First-principles data

According to DFT (r2SCAN), lithium tetraselenophosphate (Li₃PSe₄) [No. 121] has a calculated band gap of 2.3 eV.

According to LC-ωPBE, barium nickel niobate (Ba₃NiNb₂O₉) [No. 164] (-2.25% uniaxial strain along [11-20]) has a calculated band gap of 9.4 eV.

According to DD-r²SCANH, AlCsAsH [No. 156] (+1.6% biaxial strain in the (0001) plane) has a calculated band gap of 2.9 eV.

According to HSEsol, Nb6Sn2As [P-62m] (on the lattice of Hf6Sn2As) has a calculated band gap of 0.0 eV.

According to r²SCAN0, BaBi2O6 [C2/c] has a calculated band gap of 3.4 eV. When BaBi2O6 (P-31m) is measured, the optical gap is 2.6 eV (diffuse reflectance).

At the HSE06@PBE level, monoclinic sodium metathioantimonite [No. 15] (started as C2/c) shows a calculated band gap of 1.4 eV. In the lab, NaSbS2 (C2/c) shows an optical gap of 1.73 eV (at room temperature, by diffuse reflectance, on a powder).

At the hybrid DFT (HSE06) level, ScCdMgN [No. 11] (Pm order with 56% unlike pairs) shows a calculated band gap of 0.0 eV.

At the hybrid DFT (HSE06) level, Ag₃CoSr₄ [No. 166] (remark: not the ground state) shows a calculated band gap of 0.0 eV.

According to r²SCAN-L, ordered Hf₀.₅Zr₀.₅TiFeRu [No. 115] has a calculated band gap of 0.0 eV.

According to AM05, Mo₇Ti [No. 65] has a calculated band gap of 0.0 eV.

At the HISS+SOC level, GaIn₂SbAs₄ [No. 121] shows a calculated band gap of 0.0 eV.

At the hybrid DFT (HSE06) level, CsRbNiF5 [Imm2] shows a calculated band gap of 3.8 eV.

At the DFT-PBEsol level, CuTiHf [No. 129] shows a calculated band gap of 0.0 eV.

At the LAK level, SbAl7P2As6 [Pm] shows a calculated band gap of 0.4 eV.

According to hybrid DFT (HSE06), Au₂TaNb₂ [No. 139] has a calculated band gap of 0.0 eV.

According to LDA (VWN), ZnPd₂MgSr [No. 119] has a calculated band gap of 0.0 eV.

According to hybrid DFT (HSE06), Ba₄SbI₅ [No. 71] (on the lattice of Ba4AsI5) has a calculated band gap of 1.9 eV.

According to hybrid DFT (HSE06), Bi2SiN2O2 [P-3m1] (on the lattice of Bi2CN2O2) has a calculated band gap of 1.2 eV.

At the HISS level, MoFeGaC [P-3m1] shows a calculated band gap of 0.0 eV.

At the DFT (r2SCAN) level, CuAgCa₂As₂ [No. 187] shows a calculated band gap of 0.2 eV.

At the DFT-PBEsol level, HfTi3CN2 [P1] (-0.8% uniaxial strain along [100]) shows a calculated band gap of 0.0 eV.

According to DFT (LDA), ordered Li₂Si₀.₅Ge₀.₅S₃ [No. 1] has a calculated band gap of 2.5 eV.

According to SOGGA, anticotunnite dimagnesium silicide (at 4 GPa) has a calculated band gap of 0.0 eV. Measurements on Mg2Si (antifluorite, Fm-3m) at ambient pressure find a band gap of 0.77 eV (0 K).

According to GW (G₀W₀@PBE), magnesium metastannate (MgSnO₃) [No. 99] (on the lattice of MgTiO3) has a calculated band gap of 3.2 eV. In experiments on MgSnO3 (phase not stated), the optical gap is 3.38 eV (film, direct allowed, spray-deposited from 1:1 Mg:Sn solution, annealed at 500 C, Tauc plot).

At the hybrid DFT (HSE06) level, PbAl₂BaO₆ [No. 148] shows a calculated band gap of 4.2 eV.

At the DFT-PBEsol level, AuNa₄H₃ [No. 69] shows a calculated band gap of 1.2 eV.

At the DFT (r2SCAN) level, Pb₅Au₂ [No. 166] (at 1.5 GPa) shows a calculated band gap of 0.0 eV.

According to DFT-PBEsol, W₈Ti [No. 139] has a calculated band gap of 0.0 eV.

According to DFT (LDA), thallous fluoride (TlF) [No. 57] has a calculated band gap of 2.7 eV.

At the hybrid DFT (HSE06) level, Al₄Rh₃Pt [No. 229] (on the lattice of PtNi3Al4) shows a calculated band gap of 0.0 eV.

According to hybrid DFT (HSE06), CdTa [No. 67] has a calculated band gap of 0.0 eV.

According to hybrid DFT (HSE06), CoAgK₂Cl₆ [No. 164] has a calculated band gap of 2.4 eV.